Simulation summary

Q: What does rVV10 give for InGaSSe (R3m)?
A: The lowest optical phonon at the zone centre (negative if imaginary) is 21.21 cm⁻¹.

Task: estimate the DFT-PBEsol result for zirconium digermanide (Fddd, #70).
Answer: volume 18 Å³/atom
In experiments on ZrGe2 (Cmcm), the volume is 17.78 Å³/atom (diffraction).

Q: What does DFT-HSE06 give for In5Ga2P5As2 (R3m) (-1.5% biaxial strain in the (0001) plane)?
A: The theoretical smallest direct gap is 0.950 eV, the energy relative to the unstrained cell is 5.360 meV/atom and the mean in-plane stress, positive in tension is -2.344 GPa.

Q: What does DFT-PBEsol give for ordered Al0.5In0.5Te (Cm, #8)?
A: The density is 6.042 g/cm³, the mean distance to the nearest neighbour is 2.920 Å and the mean distance from Al to its 6 nearest neighbours is 2.819 Å.

Task: estimate the DFT-r2SCAN result for FePtCoNi5 (P4/mmm).
Answer: volume 11 Å³/atom

Task: estimate the r2SCAN+rVV10 result for tritin tetroxide (P21/c, #14).
Answer: formation energy -1.7 eV/atom

Q: What does DFT-PBEsol give for lutetium tantalate (Cmcm, #63)?
A: The mean electron effective mass is 0.52 m_e.

Q: What does DFT-PBEsol give for Ag10InSn (C2/m) (-1.5% biaxial strain in the (001) plane)?
A: The density of states within about 0.4 eV of the Fermi level is 0.292 states/eV per atom and the mean in-plane stress, positive in tension is -0.945 GPa.

Q: What does HSE06+BSE give for CuPN2 (I-42d, #122) (uniaxially strained by +2.4% along [001])?
A: The refractive index at 589 nm with excitons is 2.427.

Q: What does DFT-r2SCAN give for ScZr2Al (I4/mmm, #139)?
A: The resistivity times mean free path, ρλ (in the basal plane) is 8.002 10⁻¹⁶ Ω m² and the resistivity times mean free path, ρλ (along c) is 19.74 10⁻¹⁶ Ω m².

Task: estimate the MGGAC result for corundum V2O3 (R-3c).
Answer: density of states within about 0.2 eV of the Fermi level 0.453 states/eV per atom, spin polarisation near the Fermi level 99.56 % and largest spin moment on one atom 1.892 μB
As measured, it has an ordered moment of 1.2 μB (for V).

Q: What does MACE-MPA-0 (machine-learned potential) give for VGe2W3 (P4/mmm, #123)?
A: The formation energy is 0.1 eV/atom.